Computed values

Calculations on ErTiO3Cl (C2/m, monoclinic) with HSE06 (remark: 4f levels left out) yield a computed Eg (direct) of 4.92 eV. Calculations on TlI-type stannous sulfide with HSE06 yield a computed Eg (direct) of 1.11 eV. When SnS (orthorhombic puckered-layer (Pmcn), Pnma) is measured, the smallest direct gap is 1.28 eV (300 K, polarized reflection/transmission). With HSE06, we obtain for Sr3Ga2O6 (R-3, rhombohedral) a computed Eg (direct) of 4.47 eV, a computed electronic band gap Eg with SOC included of 4.45 eV, a mass per unit volume of 4.63 g/cm3 and a formation energy with respect to competing phases of 45 meV atom⁻¹. With HSE06, we obtain for Cu2GeTeS2 (Cc, monoclinic) a computed Eg (direct) of 1.29 eV and a computed electronic band gap Eg with SOC included of 1.14 eV. Calculations on defect chalcopyrite CdAl2Te4 with HSE06 yield a computed Eg (direct) of 2.58 eV and a computed electronic band gap Eg with SOC included of 2.28 eV. With HSE06, we obtain for Gd3AlO6 (Cmc21) a computed Eg (direct) of 5.99 eV and a computed electronic band gap Eg with SOC included of 5.78 eV. Calculations on Pb2Nb2O7 (Cmc21, orthorhombic) with HSE06 yield a computed Eg (direct) of 4.05 eV, a computed electronic band gap Eg with SOC included of 3.75 eV, a mass per unit volume of 7.49 g/cm3 and a formation energy with respect to competing phases of 16 meV atom⁻¹. Calculations on Na2TiTeO6 (R3, rhombohedral) with HSE06 yield a computed Eg (direct) of 4.54 eV. Calculations on Zn2Ti3O8 (P63mc) with r2SCANh yield a computed Eg (direct) of 3.77 eV, a mass per unit volume of 4.75 g/cm3 and a formation energy with respect to competing phases of 43 meV atom⁻¹. Measurements on ZnTi1.5O4 (alloy, spinel, Fd-3m) find a density of 4.52 g/cm³ (X-ray density). Calculations on YTa7O19 (P-6c2) with HSE06 yield a computed Eg (direct) of 4.87 eV, a mass per unit volume of 8.32 g/cm3 and a formation energy with respect to competing phases of -4 meV atom⁻¹. With r2SCAN+rVV10, we obtain for KHoSe2 (R-3m, rhombohedral) (remark: 4f levels left out) a computed Eg (direct) of 3.09 eV. With HSE06, we obtain for spinel magnesium chromite a computed Eg (direct) of 4.77 eV. As measured, MgCr2O4 (Fd-3m) has a band gap of 2.98 eV (nanostructure). With HSE06, we obtain for Ca2Al2Sn2O9 (Pbcn) a computed Eg (direct) of 4.84 eV and a computed electronic band gap Eg with SOC included of 4.84 eV. With HSE06, we obtain for bismuth orthoniobate (Pnna, orthorhombic) a computed Eg (direct) of 4.47 eV and a computed electronic band gap Eg with SOC included of 4.10 eV. Experiment gives it a band gap of 3.08 eV (powder, diffuse reflectance). Experiment gives BiNbO4 (P-1) a band gap of 3.36 eV (powder, diffuse reflectance). Calculations on PKU-5 (Al4B6O15) with HSE06 yield a computed Eg (direct) of 7.94 eV. Calculations on C6O3N6 (P21, monoclinic) with HSE06 yield a computed Eg (direct) of 3.91 eV. With r²SCAN, we obtain for Er2Rh2Th2HfO12 (C2/m, monoclinic) (remark: 4f levels left out) a computed Eg (direct) of 1.88 eV. With HSE06, we obtain for half-Heusler LiMgP a computed Eg (direct) of 3.32 eV, a mass per unit volume of 1.93 g/cm3 and a formation energy with respect to competing phases of -87 meV atom⁻¹. Calculations on ZnAlSbTe (Pmn21, orthorhombic) with HSE06 yield a computed Eg (direct) of 2.22 eV and a computed electronic band gap Eg with SOC included of 1.96 eV. Calculations on Rb2MgO2 (Ibam, orthorhombic) with HSE06 yield a computed Eg (direct) of 4.52 eV and a computed electronic band gap Eg with SOC included of 4.11 eV. Calculations on Ge6SiO8 (P63mc, hexagonal) with HSE06 yield a computed Eg (direct) of 3.69 eV and a computed electronic band gap Eg with SOC included of 3.68 eV. With r²SCAN, we obtain for ZnHfO3 (R-3c) a computed Eg (direct) of 4.16 eV. Calculations on tripotassium phosphide (P63/mmc, hexagonal) with HSE06+D3 yield a computed Eg (direct) of 1.10 eV, a mass per unit volume of 1.91 g/cm3 and a formation energy with respect to competing phases of -47 meV atom⁻¹. Calculations on Cu2GaBO4 (I-4) with HSE06 yield a computed Eg (direct) of 1.74 eV and a computed electronic band gap Eg with SOC included of 1.54 eV. Calculations on tetradymite-type Bi2Te2Se (R-3m, rhombohedral) with HSE06 yield a computed Eg (direct) of 0.56 eV and a computed electronic band gap Eg with SOC included of 0.30 eV. In the lab, it shows a band gap of 0.3 eV (kawazulite, rhombohedral tetradymite-type, single crystal, 295 K, infrared reflectance with Kramers-Kronig analysis) and a band gap of 0.3 eV (n-type). With HSE06, we obtain for Sr4Sn3O10 (I4/mmm, tetragonal) a computed Eg (direct) of 4.10 eV and a computed electronic band gap Eg with SOC included of 3.62 eV. Calculations on pyrochlore-type lanthanum zirconium oxide with HSE06 yield a computed Eg (direct) of 5.65 eV, a mass per unit volume of 6.06 g/cm3 and a formation energy with respect to competing phases of -54 meV atom⁻¹. In the lab, it shows a density of 6 g/cm³ (pyrochlore, theoretical density from XRD lattice parameter, X-ray diffraction). With HSE06, we obtain for Hg3BeTe4 (P-43m, cubic) a computed Eg (direct) of 0.92 eV. With HSE06, we obtain for Te2O3F2 (P-1, triclinic) a computed Eg (direct) of 4.82 eV. With HSE06, we obtain for calcium aluminum silicon nitride (P21, monoclinic) a computed Eg (direct) of 4.78 eV, a mass per unit volume of 3.26 g/cm3 and a formation energy with respect to competing phases of -17 meV atom⁻¹. Experiment gives CaAlSiN3 (Cmc21) a density of 3.26 g/cm³ (Eu2+-activated phosphor). Experiment gives CaAlSiN3 (orthorhombic, Cmc21) a band gap of 4.91 eV. Calculations on Cu2HgIn2S5 (Cm, monoclinic) with HSE06 yield a computed Eg (direct) of 0.80 eV, a computed electronic band gap Eg with SOC included of 0.79 eV, a mass per unit volume of 5.32 g/cm3 and a formation energy with respect to competing phases of 10 meV atom⁻¹. With HSE06, we obtain for moganite (silicon(IV) oxide) (C2/c, monoclinic) a computed Eg (direct) of 7.96 eV. As measured, SiO2 (P42/mnm) has an optical gap of 8.75 eV (single crystal, 290 K, optical absorption threshold).